According to vdW-DF2, titanium tin carbide MAX phase has a C33 of 217 GPa, a C44 of 70.9 GPa and a C66 of 72.4 GPa.

According to HSE06, wurtzite zinc oxide (P6_3mc) has a unit-cell parameter a of 3.249 Å and a length of lattice vector c of 5.223 Å. Measurements on ZnO (P63mc) find a = 3.249, c = 5.206 Å.

At the PBE level, double perovskite lanthanum magnesium titanate (remark: of the electrons alone, at long wavelengths) shows a RI of 2.28 and a birefringence Δn of 0.0352.

At the r2SCAN level, cubic cesium silver bismuth bromide shows a highest Γ phonon frequency (with NAC) of 174 cm^-1.

At the r²SCAN+D4 level, ZrTe3O8 (Ia-3) shows a unit-cell parameter a of 11.286 Å. Experiment gives ZrTe3O8 (Ia-3) a = 11.308 Å (293 K, diffraction).

At the HSE06 level, Sr4V2O4(Se2O5)(SeO3)4 (Fdd2) (on the r2SCAN structure) shows a theoretical lowest direct bandgap of 4.15 eV. Experiment gives it a band gap of 2.66 eV (powder, UV-vis diffuse reflectance).

At the LDA level, LiCu3TiS4 (P-43m) shows a ΔHf of -0.89 eV/atom.

According to HSEsol, wurtzite indium nitride has a bulk modulus B of 154 GPa. Experiment gives it a bulk modulus of 126 GPa (powder).

At the LDA level, Ca3Al2Si3O12 garnet shows a sound velocity, longitudinal of 9.29 km s⁻¹, a transverse sound velocity of 5.39 km s⁻¹ and a Debye temperature TD of 826 K. As measured, it has a longitudinal speed of sound of 9.31 km/s (grossular, 298 K, Voigt-Reuss-Hill average), a transverse speed of sound of 5.43 km/s (grossular (garnet)) and a Debye temperature of 824 K (grossular garnet, 300 K).

According to r²SCAN0, Cu3SbSe3 (Pnma) has a theoretical bandgap of 2.35 eV. Measurements on it find a band gap of 0.95 eV (powder, 295 K, optical absorption edge).

According to revPBE, BaZnP2O7 (barium zinc pyrophosphate) (P-1) has a unit-cell parameter a of 5.505 Å, a lattice constant b of 7.916 Å, a length of lattice vector c of 7.742 Å, an interaxial angle alpha of 102.64 deg, a crystallographic angle β of 96.23 deg and a γ of 93.43 deg.

At the OFR2 level, A15 niobium-germanium (Pm-3n) shows an atomic volume of 16.8 Å³/atom. Measurements on it find a volume of 17.25 Å³/atom (diffraction).

At the DD-r²SCANH level, PrLuSe3 (Cmcm) (structure relaxed with r2SCAN+rVV10) (remark: 4f levels left out) shows a theoretical bandgap of 1.35 eV. In the lab, it shows an optical gap of 1.56 eV (at an unstated temperature, by diffuse reflectance).

According to HSE06, perovskite YTiO3 (Pnma) has a ΔHf of -3.43 eV/atom.

At the PBE level, B1 rubidium bromide shows a theoretical lowest direct bandgap of 4.19 eV. In experiments on RbBr (Fm-3m), the band gap is 7.7 eV (single crystal).

At the PBEsol+U level, CdCl2-type NiI2 (R-3m) (remark: on the crystal relaxed again in that) shows an ε(0) of 7.1. In the lab, it shows a static permittivity of 6.2 (along c, infrared reflectivity).

According to rVV10, BaAl4Se7 (Pc) has a theoretical bandgap of 2.22 eV.

According to B3LYP, Cr2O3 (chromium(III) oxide) (R-3c) has a ΔHf of -2.48 eV/atom. In the lab, it shows a formation enthalpy of -1128.4 kJ/mol (hexagonal, 298 K).

At the revPBE+D3 level, rock-salt manganese(II) oxide (Fm-3m) (remark: D3 may have made this false) shows a transverse optical phonon frequency at the Γ point of 169 cm^-1. Experimentally, MnO (Fm-3m) has a zone-centre TO phonon of 262 cm⁻¹ (rocksalt, 298 K, IR reflectance).

According to vdW-DF-cx, NaInSe2 (R-3m) has an atomic volume of 24.1 Å³/atom. Experimentally, NaInSe2 (R-3m) has a volume of 23.79 Å³/atom (diffraction).

According to r²SCAN0, thio-LISICON Li4GeS4 (r2SCAN-optimized structure) has a theoretical lowest direct bandgap of 4.62 eV. Experimentally, Li4GeS4 (Pnma) has a band gap of 4.13 eV (orthorhombic).

According to r2SCAN, kyawthuite (bismuth antimonate) (remark: the highest of several in any direction) has a wavenumber of the LO mode at the zone centre of 750 cm^-1.

According to LC-ωPBE, Mg3Al2Si3O12 (Ia-3d) (on the r2SCAN structure) has a theoretical lowest direct bandgap of 12.86 eV. As measured, it has a band gap of 8.7 eV (pyrope, 300 K, normal-incidence specular reflectance).

According to HSE06, galena (PbS) (Fm-3m) has an electronic part of the relative permittivity (εel) of 13.1. Measurements on PbS (Fm-3m) find an electronic permittivity of 17.2.

According to PBE, Be2SiO4 (R-3) has a G_iso of 96.0 GPa, a Young's modulus of a randomly oriented polycrystal of 244 GPa, an isotropic Poisson ratio ν of 0.268, a C11 of 307 GPa, a C12 of 128 GPa and a C13 of 84.2 GPa. In the lab, it shows a shear modulus of 98.9 GPa (isotropic average of measured elastic constants), a C11 of 341.9 GPa, a C12 of 148 GPa and a C13 of 136 GPa (phenacite, single crystal, 298 K).

According to optB86b-vdW, Ba4Ru3O10 (Cmce) has a unit-cell parameter a of 5.749 Å, a lattice constant b of 13.257 Å and a length of lattice vector c of 13.043 Å. As measured, it has a = 5.759, b = 13.228, c = 13.034 Å (single crystal, 20 K, synchrotron single-crystal X-ray diffraction, on the paper's own axes).

According to PBE+D3, Sn2P2Se6 (tin selenohypodiphosphate) (P2_1/c) has a unit-cell parameter a of 6.816 Å, a lattice constant b of 7.588 Å, a length of lattice vector c of 11.555 Å and a crystallographic angle β of 124.62 deg. As measured, it has a = 6.81, b = 7.679, c = 11.706 Å (diffraction structure determination, on the paper's own axes).

At the revPBE+D3 level, BiSbTeSe2 (R3m) shows an ε(0) of 82.0. As measured, BiSbTeSe2 (alloy, R-3m) has a static permittivity of 200 (in the basal plane, Drude-Lorentz fit of far-infrared reflectivity).

According to r²SCAN0, olivine lithium nickel phosphate has a unit-cell parameter a of 9.980 Å, a lattice constant b of 5.818 Å and a length of lattice vector c of 4.647 Å. In experiments on it, a = 10.032, b = 5.852, c = 4.678 Å (olivine, powder XRD, on the paper's own axes).

According to HSE06, α-quartz germania (P3_121) has a theoretical lowest direct bandgap of 5.57 eV. Experiment gives GeO2 (P3121) a band gap of 6.6 eV (hexagonal, quartz type).

At the r2SCAN level, Ba(N3)2 (P21/m) (on the r2SCAN+rVV10 structure) (remark: of the electrons alone, at long wavelengths) shows a RI of 1.73 and a birefringence Δn of 0.315.

According to RPA, L12 TaRh3 (Pm-3m) (on the r2SCAN structure) has a ΔHf of -0.62 eV/atom.